Formula & Space group & System & experimental value & Theory & Remark & Result \\
\hline
UZr2N3 & Pnma & - & - & r2SCAN meta-GGA & - & maximum on-site magnetic moment 1.05 μ_B; saturation magnetization 0.00 T; abs((N_↑ − N_↓)/(N_↑ + N_↓)) at E$_F$ 0.00 %; energy by which FM order is favored over the best competing order -16 meV per magnetic atom \\
Sr$_2$RuNbO$_6$(11$\bar{2}$) surface & P2$_1$/c & - & - & r2SCAN meta-GGA & - & electron work function 4.21 eV \\
Ti$_4$NH & I4$_1$md & - & - & r2SCAN meta-GGA & - & total magnetic moment per atom 0.00 μ_B/atom \\
Zr$_4$CuO$_2$ & Cmcm & - & - & DFT (PBEsol) & - & mass per unit volume 7.39 g/cm^3; decomposition energy (negative if stable) 27 meV/atom; N(E$_F$) 0.48 per eV per atom \\
YCu$_2$Ga$_3$ & P6/mmm & - & - & r²SCAN+rVV10 & - & shear modulus G 63 GPa; elastic modulus (E) 159 GPa \\
GaO & Pbca & - & - & r2SCAN meta-GGA & - & mass per unit volume 4.97 g/cm^3; decomposition energy (negative if stable) -30 meV/atom; crystal binding energy relative to isolated atoms 4.61 eV/atom \\
Hf$_{36}$RuSn$_{18}$P$_{17}$ & P$\bar{3}$m1 & no spin & - & r2SCAN meta-GGA & - & volume per atom 20.6 Å^3/atom \\
CsCl-type TiRu & - & - & volume 14.47 Å³/atom (diffraction) & r2SCAN meta-GGA & - & volume per atom 14.4 Å^3/atom \\
Cd$_{31}$MoSe$_{32}$ & Pm$\bar{3}$m & - & - & r2SCAN meta-GGA & the magnetic order is undecided & maximum on-site magnetic moment 2.20 μ_B; saturation magnetization 0.02 T; abs((N_↑ − N_↓)/(N_↑ + N_↓)) at E$_F$ 0.00 %; energy by which FM order is favored over the best competing order -1 meV per magnetic atom \\
In$_2$TeS$_2$ & I4$_1$md & - & - & G₀W₀@r²SCAN (with r²SCAN's spin-orbit coupling added) & - & calculated energy of the minimum direct gap above E$_g$ in G₀W₀ with SO coupling 0.00 eV \\
Cu$_2$Al$_2$TeSe$_3$ & C2 & - & - & derived from HSE06, and from the study of doping limits (r²SCAN, against HSE06's band edges) & - & energy difference between the n-type and p-type doping limits 1.04 eV \\
YRu$_2$Si$_2$(112) surface & I4/mmm & sites: 2 & - & RPA, on RPBE's structures & - & E$_{ads}$^RPA(CO) -2.39 eV \\
CuHf$_{15}$O$_{32}$ & P1 & - & - & r2SCAN meta-GGA & - & formation energy -3.53 eV/atom \\
Na$_2$PdSe$_2$ & Cmc2$_1$ & - & - & r2SCAN meta-GGA & - & volume per atom 22.5 Å^3/atom \\
Pd6Ag5Sb & Pmmm & - & - & r2SCAN meta-GGA & - & shear modulus G 39 GPa; elastic modulus (E) 108 GPa \\
TiVC$_2$ & R$\bar{3}$m & - & - & DFT (PBEsol) & - & volume per atom 9.3 Å^3/atom \\
Sr$_2$MgTeO$_6$ & C2/m & - & - & DD-RSH-CAM with spin-orbit coupling & - & calculated VBM–CBM gap 6.39 eV \\
distorted infinite-layer CaFeO$_2$ & - & face: (1 1 0) & - & r²SCAN+U & - & overpotential for water oxidation to O₂ 0.84 V; ΔG(OH* → O*) 1.35 eV; ΔG_OH* -0.46 eV \\
Ta$_2$Ni$_3$Ru$_3$(010) surface & Pmmm & - & - & r2SCAN meta-GGA & - & specific surface energy 2.93 J/m^2 \\
MoIn$_7$Ga$_8$Sb$_{16}$ & I$\bar{4}$2m & - & - & r²SCAN+rVV10 & - & total magnetic moment per atom 0.09 μ_B/atom \\
Mo8BrF47 & I4mm & (310) surface & - & r²SCAN+rVV10 & perhaps lowered by a distortion & specific surface energy 0.03 J/m^2 \\
CaFe2O4-type SrY$_2$O$_4$ & - & site: Sr & - & an estimate of Ce³⁺'s light (PBEsol ΔSCF and a learned potential's force constants, scaled to measurement) & - & estimated Ce³⁺ 5d→4f emission energy 2.56 eV \\
inverse spinel FeGa$_2$O$_4$(110) surface & Imma & - & - & r2SCAN meta-GGA & - & specific surface energy 0.94 J/m^2 \\
Ir$_2$Si & Pnma & Cr at infinite dilution & - & DFT (PBEsol) & - & E$_{sol}$(Cr) -0.06 eV; enthalpy of dissolution per Cr atom at saturation 0.86 eV; Cr solute misfit volume ΔV 0.0 Å3 \\